DFT results

HfSi₂ (space group #70), spin-orbit: if heavy
functional: Ziman's formula (on r2SCAN's electron-phonon coupling, with PBEsol's spin-orbit correction)
temperature coefficient of the phonon-limited resistivity at room temperature (r2SCAN, with any spin-orbit correction): 0.393 % per K

H₃NO₄ (space group #146)
functional: r2SCAN+rVV10
formation enthalpy: -0.73 eV per atom

Ba₄P₄Pt₃Si₁₆ (space group #161), without spin polarization
functional: r2SCAN+rVV10
ρ_calc: 5.23 g/cm^3
cohesive energy per atom: 4.89 eV per atom

AsC₂Hf₂PTa₂ (space group #187)
functional: r2SCAN
K0: 218 GPa

Y₂Zn₁₇ (space group #166)
functional: r2SCAN
K0: 95 GPa

D8₈ Mn₅Si₃ (0001) surface
functional: r2SCAN
surface energy per unit area: 1.74 J/m²

Mg₃Nb₃O₁₁Ta₃ (space group #156)
functional: r2SCAN
K0: 200 GPa

In₄STe₂ (space group #58)
functional: r2SCAN+rVV10
cell volume per atom: 30.0 Å³ per atom

B₈Sc₃Ti (space group #191)
functional: anisotropic Eliashberg theory in r2SCAN
superconducting transition temperature from anisotropic Eliashberg theory with the r2SCAN functional: 0.0 K

FNO₂ (310) surface (space group #36)
functional: r2SCAN+rVV10
surface energy per unit area: 0.11 J/m²

PdS₂ (space group #15), temperature: 600, carriers: electrons, doping: 19
functional: r2SCAN's bands with HSE06's correction to the gap (with spin-orbit coupling)
computed E_gap with SO coupling: 1.09 eV
measured: PdS2 (Pbca): band gap 0.7 eV

TaMo (space group Imma)
functional: r2SCAN
ρ_calc: 13.80 g/cm^3
energy relative to competing phases: 6 meV/atom
cohesive energy per atom: 6.99 eV per atom
Fermi-level density of states: 0.59 per eV per atom

Cd₃Cs₂Te₄ (space group #72), temperature: 300
functional: Boltzmann equation in the hybrid HSE06
mean phonon thermal conductivity at room temperature from Boltzmann transport with the HSE06 hybrid functional: 0.35 W/m·K
smallest eigenvalue of κ_lat (HSE06, phonon BTE, T = 300 K): 0.23 W/m·K
κL anisotropy (max/min) at room temperature from the HSE06 phonon BTE: 1.76
avg. phonon linewidth/frequency (300 K, BTE, HSE06): 4.75 %
κC/(κP + κC) at room temperature (phonon BTE, HSE06): 27.30 %

Ni2AlO4 (space group Fd-3m), (100) surface
functional: r2SCAN
WF: 5.59 eV

BeI₄Rb₂ (space group #11)
functional: HSE06
computed bandgap energy: 4.86 eV

PPb (space group #107)
functional: r2SCAN
cell volume per atom: 25.2 Å³ per atom

Bi₂CaMg₄Sn (space group #38)
functional: HSE06
formation enthalpy: -0.45 eV per atom

Sb₂Zn (space group #33)
functional: r2SCAN+rVV10
cell volume per atom: 30.6 Å³ per atom

AsKS₂ (space group #9)
functional: r2SCAN, static, by perturbation theory
powder average of the second-order non-linear coefficient d at zero frequency: 6.31 pm/V
maximum co-polarised NLO coefficient d in the static limit: 15.43 pm/V

AsSSc (space group #156)
functional: a calculation of the electrons' pair interaction (RPA screening on LDA's bands, with Morel-Anderson retardation)
μ* (ħω_ph = 25 meV): 0.15

TaAu2 (space group I4/mmm), (110) surface
functional: r2SCAN+rVV10
surface energy per unit area: 1.45 J/m²

LiPd2Al4 (space group R-3m), wavelength: 800, thickness: 10
functional: PBEsol
smallest principal plasma frequency ħω_p: 7.33 eV
second-highest principal plasma energy divided by the highest: 1
spectral reflectance at 800 nm: 91 %
negative of the ratio of the real to the imaginary part of the permittivity at 800 nm: 4.36
CIELAB L*: 68
a* (+ red, − green): 29

BBeGaO₄ (100) surface (space group #82)
functional: r2SCAN
ionization potential (IP): 7.81 eV

hexagonal WSi2 (space group P6222)
functional: r2SCAN
ρ_calc: 9.96 g/cm^3
energy relative to competing phases: 72 meV/atom
cohesive energy per atom: 6.01 eV per atom
measured: density 10.12 g/cm³ (CrSi2 type (C40), X-ray density)